First-principles data

formula; space group; system; functional; remark; result; measured
ScFe4Ga; F-43m, cubic; substitutional manganese impurity at the iron site, substituted fraction x = 1/16; DFT (PBEsol); -; substitutional energy 0.29 eV; -
(010)-oriented CaRh2B2 surface; Fddd, orthorhombic; 9.2 Å thick film; HSE06 hybrid DFT; -; N(E) within ~0.2 eV of E_F 0.281 states/eV per atom; -
Mg2SnZnO4; Pm, monoclinic; neutral zinc-on-magnesium antisite (site 1 of 2), 32-atom supercell, elemental reference states; r2SCAN meta-GGA; -; formation enthalpy 2.47 eV; -
fergusonite GdTaO4; C2/c, monoclinic; substitutional tungsten impurity at the gadolinium site, substituted fraction x = 1/4; r2SCAN meta-GGA; -; "computed largest eigenvalue gap in the neighborhood of the Fermi level 2.854 eV; computed energy gap between occupied and unoccupied states 1.201 eV"; -
Sr3Nb2O7; I4/mmm, tetragonal; -; GAM; -; N(E) within ~0.4 eV of E_F 0.256 states/eV per atom; -
Ta4SnC2As; P-6m2, hexagonal; neutral vacancy on the carbon sublattice, supercell size: 32 atoms; TASK; -; N(E) within ~0.4 eV of E_F 0.344 states/eV per atom; -
In3GaN2As2; Cm, monoclinic; neutral vacancy on the indium sublattice (next to 1 N), 48-atom supercell, elemental reference states; HSE06 hybrid DFT; doubtful: it includes the strain energy of another functional's geometry; formation enthalpy 2.91 eV; -
SrCuNiP2; I-4m2, tetragonal; -; HSE06 hybrid DFT; -; N(E) within ~0.2 eV of E_F 0.237 states/eV per atom; -
CuC4N2H4Cl2; C2/m, monoclinic; -; DFT-LDA; -; magnetic moment 0.08 μB/atom; -
Ge3Bi2S6; Cm, monoclinic; substitutional arsenic impurity at the sulfur site (site 3 of 6), substituted fraction x = 1/18; DFT-LDA; -; N(E) within ~0.4 eV of E_F 0.178 states/eV per atom; -
rhombohedral CrCl3; R-3; sheet, 2 layers; HSE06 hybrid DFT; -; computed E_gap 3.71 eV; CrCl3 (2D monolayer of edge-sharing CrCl6 octahedra, R-3): band gap = 2.68 eV (monolayer, film, 4.3 K, scanning tunnelling spectroscopy)
HfSeTe; Cm, monoclinic; ultrathin sheet, 1 ML; r2SCAN+D3(BJ); -; ionization potential (IP) 4.95 eV; -
MgIn2; Cm; -; DFT (PBEsol); -; E_form -0.05 eV atom⁻¹; -
CrMn2C; Cmcm; (110) surface, 5.1 Å film; r2SCAN meta-GGA; doubtful; work function φ 3.68 eV; -
Zr2Ta2MoC5; C2/m; neutral C vacancy (next to 3 Mo and 3 Zr), 30-atom cell, from the pure elements; SevenNet-0 (machine-learned potential); -; formation enthalpy -0.05 eV; -
PdSi7O16; P1; far pair; DFT-LDA; -; "net μ_spin per cell 4 Bohr magnetons; maximum site-projected spin moment 0.779 Bohr magnetons"; -
BaH5O3Cl; P4/nmm, tetragonal; substitutional lutetium impurity at the barium site, substituted fraction x = 1/4; vdW-DF2; doubtful: it includes the strain energy of another functional's geometry; substitutional energy 3.85 eV; -
(100)-oriented SrScAs surface; I4/mmm, tetragonal; 6.6 Å thick film; r2SCAN meta-GGA; -; "mean nearest-neighbour distance 2.969 Å; height difference between the highest and lowest nuclei in the film 4.846 Å; minimum distance between any two atoms 2.764 Å"; -
ScPtGaAl; Cmc21; (110) surface, 11.5 Å film; r2SCAN-L; doubtful: it includes the strain energy of another functional's geometry; surface energy 1.70 J m-2; -
Nb2WGe6; C222; -; r2SCAN meta-GGA; -; "N(E) within ~0.4 eV of E_F 0.321 states/eV per atom; Hill shear modulus 121.8 GPa; Hill Young's modulus E_H 293.2 GPa; Poisson's ratio (Voigt–Reuss–Hill average) 0.204; v_L (polycrystal) 5.897 km/s; transverse sound velocity v_t of the polycrystalline aggregate 3.597 km/s"; -
(10-11)-oriented PrAl2Si2 surface; P-3m1, trigonal; 6.4 Å thick film; PBEsol+SOC; -; work function φ 3.71 eV; -
(100)-oriented BaCuBiAs surface; P4/nmm, tetragonal; 6.5 Å thick film; DFT (PBEsol); -; surface energy 0.71 J m-2; -
FePt3Ni12; I4/mmm; neutral Pt vacancy (site 1 of 2), 32-atom cell, from the pure elements; r2SCAN meta-GGA; -; formation enthalpy 2.55 eV; -
ScPdSi; P-6m2, hexagonal; -; r2SCAN+SOC; -; N(E) within ~0.2 eV of E_F 0.366 states/eV per atom; -
Cr3Si-type Nb3Rh; -; -; HSE06 hybrid DFT; -; N(E) within ~0.4 eV of E_F 0.543 states/eV per atom; -
YInSe2S; Cm, monoclinic; -; HSE06+D3; -; "D_calc 4.714 g/cm^3; mean nearest-neighbour distance 2.607 Å; lattice constant a 20.41 Å; b-axis length 4.090 Å; cell parameter along the c axis 7.083 Å; angle between the a and c axes of the conventional cell 110.2 deg"; -
Ti2V2C3N; R-3m; neutral V vacancy, 32-atom cell, from the pure elements; r2SCAN meta-GGA; -; formation enthalpy 5.37 eV; -
HfTi3Si4; Pmc2_1, orthorhombic; -; PET-OMat-S (machine-learned potential); -; E_form -0.77 eV atom⁻¹; -
Ti4P3; I-43d; S substituting for P, 1 in 12; BLYP; -; N(E) within ~0.4 eV of E_F 0.767 states/eV per atom; -
Y3Sc5N8; C2/m, monoclinic; substitutional phosphorus impurity at the nitrogen site (site 1 of 4), substituted fraction x = 1/16; r2SCAN meta-GGA; -; "lattice constant a 21.76 Å; b-axis length 3.339 Å; cell parameter along the c axis 5.792 Å; average distance from the dopant site to its 6 nearest neighbors 2.491 Å; change in average atomic volume 3.835 %"; -
WMo3C4; Pmn2_1, orthorhombic; -; PBEsol+DMFT; -; "maximum PM-phase persistent d-shell moment 0.044 Bohr magnetons; largest instantaneous d-shell magnetic moment 1.704 Bohr magnetons; effective mass enhancement 1.047"; -
CoPt2Cu; P4/mmm; (110) surface, 5.7 Å film; HSE06 hybrid DFT; doubtful: the cells may be in different spin or electronic states, so their differences needn't come from the stated change; "N(E) within ~0.2 eV of E_F 0.327 states/eV per atom; spin polarisation of the electronic states near the Fermi level -29.04 %; maximum site-projected spin moment 2.588 Bohr magnetons"; -